Task: estimate the HSE result for MgGa$_{2}$HfO$_{6}$ [R3, rhombohedral].
Answer: theoretical bandgap energy 5.44 eV

Q: What does HSE give for Na3Sn2ClF6 [R-3c]?
A: The theoretical bandgap energy is 4.23 eV.
When it is measured, the optical gap is 3.88 eV (UV-vis-NIR diffuse reflectance edge).

Q: What does HSE give for Ca2MnIrO6 [P21/c]?
A: The theoretical bandgap energy is 1.06 eV.

Q: What does HSE give for Ba3As2S8 [P21/c]?
A: The theoretical bandgap energy is 2.58 eV.

Q: What does HSE give for K3Si(NO3)F6 [P63/mmc]?
A: The theoretical bandgap energy is 5.58 eV.

Q: What does HSE give for CuCdAlS3 [Cm]?
A: The theoretical bandgap energy is 1.93 eV.

Q: What does r²SCAN give for Hf$_{4}$GaP [I422, tetragonal]?
A: The theoretical bandgap energy is 0.00 eV.

Task: estimate the r²SCAN result for Nb4GeB2As [P-6m2].
Answer: theoretical bandgap energy 0.00 eV

Task: estimate the HSE result for PaOTeI [R3m].
Answer: theoretical bandgap energy 0.77 eV

Q: What does HSE give for Na2Ba3Cr4F20 [P21/c]?
A: The theoretical bandgap energy is 5.48 eV.

Task: estimate the HSE result for Sr$_{2}$MnTaO$_{6}$ [I4/mmm, tetragonal].
Answer: theoretical bandgap energy 2.46 eV

Task: estimate the HSE result for CrSbSe [P2$_{1}$/c, monoclinic].
Answer: theoretical bandgap energy 0.64 eV